DFT results

1. Hf2TiC2N (No. 107), -3% uniaxial strain along [110]: GGA-PBEsol mean transverse strain 0.530 %
2. SnS (No. 62), -2.4% biaxial strain in the (010) plane, other dimensions held: GW (G₀W₀@PBE) (remark: doubtful: the k-points may have missed a band edge, or a crossing of bands) theoretical smallest direct gap 1.095 eV [experimental value: unstrained SnS (alpha-SnS, orthorhombic Pnma): smallest direct gap 1.39 eV (single crystal, 27 K, spectroscopic ellipsometry)]
3. HgZnS2 (No. 156): GGA-PBE mean electron effective mass 0.06 electron masses
4. Al2PSb (P-4m2), +1.2% shear strain between [110] and [001]: GGA-PBEsol energy relative to the unstrained cell 0.490 meV/atom, shear stress 0.537 GPa
5. beta-quartz SiO2: AM05 mean electron effective mass 0.73 electron masses [experimental value: SiO2 (amorphous): electron mass 0.5 m_e (film, tunnelling effective mass, thermally grown thin oxide, Fowler-Nordheim tunnelling)]
6. SnRuSr2O6 (No. 87): GGA-PBEsol volume 12.6 Å³ per atom
7. TaSnS2 (P63/mmc), +2% biaxial strain in the (0001) plane: r²SCAN strain normal to the (0001) plane -0.635 %
8. WReS4 (P-6m2): rev-vdW-DF2 lattice constant a 3.181 Å, lattice constant c 12.21 Å, density 7.736 g/cm³, mean distance to the nearest neighbour 2.411 Å, shortest distance from Re to its first shell of neighbours 2.402 Å, longest distance from Re to its first shell of neighbours 2.402 Å
9. monoclinic HfO2, at 3 GPa: WC theoretical band gap 4.00 eV [experimental value: HfO2 (monoclinic, P21/c) at ambient pressure: band gap 6.0 eV (approximate)]
10. InTe (No. 160): PBE+D3(BJ) volume 35.2 Å³ per atom [experimental value: InTe (Fm-3m): volume 29.22 Å³/atom (diffraction)]
11. Fe3Li2TeO8 (No. 186), +4.5% biaxial strain in the (0001) plane: PBE+D2 density of states within about 0.4 eV of the Fermi level 0.379 states/eV per atom, spin polarisation near the Fermi level -62.88 %, largest spin moment on one atom 3.656 μB
12. wurtzite GaAs, +1.2% uniaxial strain along [0001]: GFN1-xTB (tight binding) volume 24.3 Å³ per atom [experimental value: unstrained GaAs (F-43m): volume 22.59 Å³/atom (diffraction)]
13. zincblende AgCl: GGA-PBE volume 27.7 Å³ per atom [experimental value: AgCl (Fm-3m): volume 21.33 Å³/atom (diffraction)]
14. GaInP2 (No. 156): r2SCAN+rVV10 bulk modulus 77 GPa
15. WSiC2 (No. 156), +2.25% biaxial strain in the (0001) plane: GGA-PBE lowest optical phonon at the zone centre (negative if imaginary) 157.7 cm⁻¹
16. wurtzite GaP: DFT-LDA shear modulus (Hill average) 55.73 GPa, Young's modulus (Hill average) 138.5 GPa, elastic constant C11 171.2 GPa, elastic constant C12 56.60 GPa, elastic constant C13 37.72 GPa [experimental value: GaP (F-43m): shear modulus 56.5 GPa, Young's modulus 140 GPa]